* Pt2NiZn (space group Pmmm), no spin: r²SCAN calculated bandgap energy 0.00 eV
* BaIn4Bi2 (space group C2/m): SG4 calculated bandgap energy 0.00 eV
* La2Sc4As2S (space group Cm): BEEF-vdW D(E) averaged from about 0.2 eV below to about 0.2 eV above EF 1.031 states/eV per atom
* TiNb3CN3 (space group P3m1), -3.6% uniaxial strain along [11-20], other dimensions held: r²SCAN mean nearest-neighbour distance 2.151 Å, smallest first-neighbour distance of niobium 2.155 Å, distance from Nb to its farthest first-shell neighbor 2.269 Å
* AgAlSiO4 (space group I-4): SevenNet-0+D3(BJ) (machine-learned potential) arithmetic mean of the Voigt and Reuss shear moduli 28.32 GPa, Hill-averaged Young's modulus 75.74 GPa, C11 118.5 GPa, C12 50.28 GPa, C13 64.77 GPa, C33 100.6 GPa
* ordered LaAs0.8P0.2 (space group I4/mmm): PBEsol volume per atom 28.2 Å³ per atom
* Tl2Cu2ZrSe4 (space group C2/m): PBEsol ΔHf -0.66 eV per atom
* Hf2IrPtCu2Al2 (space group P-4m2): SG4 D(E) averaged from about 0.2 eV below to about 0.2 eV above EF 0.493 states/eV per atom
* Ba4PbBr10 (space group I4/m): PET-OMat-S (machine-learned potential) compression modulus 25 GPa
* ordered Zr0.5Ti0.5SiSe (space group P4mm): PET-MAD-S 1.6 (machine-learned potential) (remark: without LO-TO splitting) ω_max(Γ) 340 1/cm
* KAgO2 (space group Cmcm): HSE06 calculated direct band gap 3.042 eV
* Pb3O4 (lead(II,IV) oxide) (space group Pbam), -0.5% biaxial strain in the (001) plane: r²SCAN CBM effective mass 0.55 mₑ
* YPd2Pb2 (space group I4/mmm): r²SCAN volume per atom 23.8 Å³ per atom
* Rb2NbI6 (space group Fm-3m): LDA D(E) averaged from about 0.2 eV below to about 0.2 eV above EF 1.014 states/eV per atom
* CeAu2Si2 (space group I4/mmm): PBEsol spin polarization near the Fermi level 71.66 %, maximum site-projected spin moment 0.550 μ_B; vs experiment: ordered moment 1.29 μB (for Ce, 5 K, ordered moment of the A-type antiferromagnet)
* Li10Zn4O9 (space group P4_2/nmc), +0.5% biaxial strain in the (001) plane: rigid-ion Morse (force field) volume per atom 9.6 Å³ per atom